[DFT (PBEsol)] Ag2SiS3 in No. 9, under an applied pressure of 4 GPa: cell parameter a = 6.286 Å, b-axis length = 11.98 Å, cell parameter along the c axis = 6.310 Å, mass density = 4.887 g/cc, ⟨dNN⟩ = 2.207 Å, shortest S nearest-neighbour distance = 2.067 Å [observed: Ag2SiS3 (monoclinic, P21/c) at ambient pressure: density 4.3988 g/cm³ (calculated from X-ray cell)]
[DFT (PBEsol)] ordered AlAs0.8Sb0.2 in No. 44 (remark: doubtful): average ε∞ = 10.15, static refractive index n(0) averaged over directions = 3.186
[hybrid DFT (HSE06)] Ru2TbB2 in No. 139, uniaxial [110] strain of -1.5%: electronic DOS in a window of about ±0.2 eV centered on the Fermi energy = 0.258 states/eV per atom, electron spin polarization in an energy window around EF = 9.06 %, max. atomic spin moment ms = 6.055 μ_B, E_strain = 3.942 meV atom⁻¹, stress along the uniaxial loading direction (positive for tension) = -5.529 GPa
[DFT (r2SCAN)] MnGa2Se4 in I-42m: computed band-gap energy = 1.24 eV [observed: MnGa2Se4 (defective chalcopyrite, I-4): band gap 2.67 eV (single crystal, 0 K, temperature-dependent optical absorption)]
[DFT (LDA)] Si (silicon) in No. 65: atomic volume = 14.5 Å³/atom [observed: Si (Fd-3m): volume 20.02 Å³/atom (diffraction)]
[DFT (PBEsol)] RuNbP in No. 216 (remark: without LO-TO splitting): highest optical phonon frequency at Γ = 285 cm⁻¹
[N12-SX] C54 Al2Ru, biaxially strained by -3% in the (001) plane, cell otherwise fixed: computed band-gap energy = 0.64 eV [observed: unstrained Al2Ru (Fddd): band gap 0.3 eV (polycrystal, 95% dense, Arrhenius fit of resistivity above 500 K)]
[DFT (r2SCAN)] InYTe2 in No. 6, in the unit cell of YAlTe2 (remark: doubtful: so small a gap may close between the k-points): computed band-gap energy = 0.08 eV
[PET-OMat-S (machine-learned potential)] Sr2OS in No. 166, in the unit cell of Ba2OS (remark: without LO-TO splitting): highest optical phonon frequency at Γ = 245 cm⁻¹
[HSE06+BSE] CsTlGeCl5Br in Imm2: ground-state direct-exciton binding energy = 1.017 eV
[SevenNet-l3i5 (machine-learned potential)] La2SeSHF in No. 156, 1/1 SL: incompressibility = 76 GPa
[PET-OMat-S (machine-learned potential)] AuAg3Ba4As2P2 in No. 44: incompressibility = 49 GPa